First-principles data

Mo2Al3 (I4/mmm), +2.4% biaxial strain in the (001) plane by r2SCAN → cell volume per atom 16 Å³/atom
MgIn₂Ga (#119) by PBEsol → cell volume per atom 22 Å³/atom
Au₂Cu₄Sn₃ (#12) by PET-OMAD-S (machine-learned potential) → cell volume per atom 17 Å³/atom
HfTi2P4 (Immm) by SCAN+rVV10 → cell volume per atom 15 Å³/atom
Pt₄SiGe₃ (#6), under biaxial strain of -1% in the (100) plane by r2SCAN → cell volume per atom 16 Å³/atom
Zn2GeSiAs4 (P1) by PET-OMat-S (machine-learned potential) → cell volume per atom 23 Å³/atom
Y₄Si₃ (#220), pressurized to 1.5 GPa by PET-OMat-S (machine-learned potential) → cell volume per atom 24 Å³/atom
CGa4Br6O (R3m), at 1 GPa by r2SCAN+D3(BJ) → cell volume per atom 27 Å³/atom
Rb₂TaBr₆ (#225) by PBEsol → cell volume per atom 32 Å³/atom
Ir₃Zn₂ (#166) by PBEsol → cell volume per atom 14 Å³/atom
MnPt₅ (#65) by MACE-MPA-0 (machine-learned potential) → cell volume per atom 15 Å³/atom
MnZn₇ (#166) by PBEsol → cell volume per atom 14 Å³/atom
ScNb₄ (#12) by PBEsol → cell volume per atom 18 Å³/atom
AgSn (#191) by LDA → cell volume per atom 22 Å³/atom
Ir₃Te₄ (#166) by PET-OMat-S (machine-learned potential) → cell volume per atom 24 Å³/atom
SrTiF₆ (#225) by PBEsol → cell volume per atom 19 Å³/atom
Xe (#225) by r2SCAN+D3(BJ) → cell volume per atom 61 Å³/atom
Zr₃AlP (#63) by PET-MAD-S 1.6 (machine-learned potential) → cell volume per atom 21 Å³/atom
ScCo2TaO6 (R3) by HSE06 (remark: doubtful: the cells may be in different spin or electronic states, so their differences needn't come from the stated change) → cell volume per atom 11 Å³/atom
Ca2IrNi3P4 (P-4m2), at 8 GPa by PBEsol → cell volume per atom 14 Å³/atom
InYTe₂ (#66) by MACE-MPA-0 (machine-learned potential) → cell volume per atom 32 Å³/atom
La₂SbSe (#166) by r2SCAN → cell volume per atom 32 Å³/atom
Li₂CdGeS₄ (#121) by HSE06 → cell volume per atom 21 Å³/atom; vs experimental value: Li2CdGeS4 (Pmn21): volume = 21.10 Å³/atom (296 K, diffraction)
CrPt₅ (#123) by PBEsol → cell volume per atom 14 Å³/atom
MgCd8 (I4/mmm) by HSE06 → cell volume per atom 22 Å³/atom
BaZrTi2O7 (C2) by PBEsol → cell volume per atom 15 Å³/atom
Mg₂Zn₆SeSTe₆ (#8) by SevenNet-l3i5 (machine-learned potential) → cell volume per atom 29 Å³/atom
Nb₇Mo (#123), under biaxial strain of +0.75% in the (110) plane by HSE06 → cell volume per atom 18 Å³/atom
BiInO3 (Pna21) by PBEsol → cell volume per atom 14 Å³/atom; vs experimental value: volume = 13.99 Å³/atom (diffraction)
NbMoWPt₂Si₆ (#1) by PBEsol → cell volume per atom 14 Å³/atom
Sr₄ZnCdO₆ (#12), pressurized to 6 GPa by PET-MAD-S 1.6 (machine-learned potential) → cell volume per atom 15 Å³/atom
Sc₆AlGaO₂ (#69), -1.5% [010] uniaxial strain by PBEsol → cell volume per atom 16 Å³/atom